Simulation summary

Task: estimate the MACE-MPA-0 (machine-learned potential) result for MnAu₄Zn₃ (P4/mmm, No. 123) (remark: not the ground state).
Answer: V/N 16.3 A^3/atom

Task: estimate the PBEsol result for TaNbWMo (P4mm).
Answer: V/N 16.4 A^3/atom

Q: What does PET-MAD-S 1.6 (machine-learned potential) give for ZrZn₂Sb (I4̄m2, No. 119)?
A: The V/N is 18.6 A^3/atom.

Q: What does r²SCAN give for Sc₂SiTe (R3̄m, No. 166)?
A: The V/N is 23.2 A^3/atom.

Q: What does rMS-RPBEl give for CdSnTe₂ (P4/mmm, No. 123)?
A: The V/N is 29.9 A^3/atom.

As measured, Ca3VN3 (Cmcm) has a volume of 16.02 Å³/atom (diffraction).
Q: What does PBEsol give for Ca₃VN₃ (Cmcm, No. 63)?
A: The V/N is 15.5 A^3/atom.

Experimentally, FeVO4 (Cmcm) has a volume of 11.86 Å³/atom (diffraction).
Task: estimate the PBEsol result for wolframite-type FeVO₄ (remark: not the ground state).
Answer: V/N 9.7 A^3/atom

In experiments on Sc2Si2O7 (C2/m), the volume is 11.47 Å³/atom (diffraction).
Q: What does SevenNet-0 (machine-learned potential) give for Sc2Si2O7 (P21/c)?
A: The V/N is 11.7 A^3/atom.

Task: estimate the PBEsol result for MgPtIn (I4mm, No. 107).
Answer: V/N 17.7 A^3/atom

Q: What does PBEsol give for ordered ZnP₀.₅SbAs₀.₅ (Cc, No. 9)?
A: The V/N is 25.0 A^3/atom.

As measured, Mg2SiO4 (Pnma) has a volume of 10.37 Å³/atom (diffraction).
Task: estimate the HSE06 result for Mg₂SiO₄ (Fddd, No. 70).
Answer: V/N 10.4 A^3/atom

Q: What does PET-OMat-S (machine-learned potential) give for Y2Al (Pnma)?
A: The V/N is 26.6 A^3/atom.

Q: What does HSE06 give for MgLaSn (Fmmm, No. 69)?
A: The V/N is 28.8 A^3/atom.

Task: estimate the r²SCAN result for TlO4Br (Pnma).
Answer: V/N 17.7 A^3/atom

Q: What does PBEsol give for K₃NaAg₂SbBi (Pm, No. 6)?
A: The V/N is 32.1 A^3/atom.

Q: What does r2SCAN+SOC give for Ti₄Nb₃Pt₂ (P3̄m1, No. 164)?
A: The V/N is 16.2 A^3/atom.

Task: estimate the PBEsol result for In₃GaAl₂As₂Sb₄ (P1, No. 1).
Answer: V/N 29.5 A^3/atom

Q: What does r²SCAN give for NbW (P4/nmm)?
A: The V/N is 16.8 A^3/atom.

Q: What does EAM (force field) give for Co₆PdPtNi (Cm, No. 8)?
A: The V/N is 11.9 A^3/atom.

Task: estimate the r²SCAN result for Pb₆S₅Te (P2/m, No. 10).
Answer: V/N 28.0 A^3/atom

Task: estimate the r²SCAN result for Ga₄SiO₈ (C2/m, No. 12).
Answer: V/N 10.5 A^3/atom

Q: What does PET-OMat-S (machine-learned potential) give for PrTeCl (P4/nmm, No. 129)?
A: The V/N is 28.0 A^3/atom.

Q: What does r²SCAN give for Sn₂Ge₂RuP₄ (P1, No. 1)?
A: The V/N is 20.1 A^3/atom.

Task: estimate the r2SCAN+D3(BJ) result for HfZr₂S₆ (P3̄1m, No. 162).
Answer: V/N 22.5 A^3/atom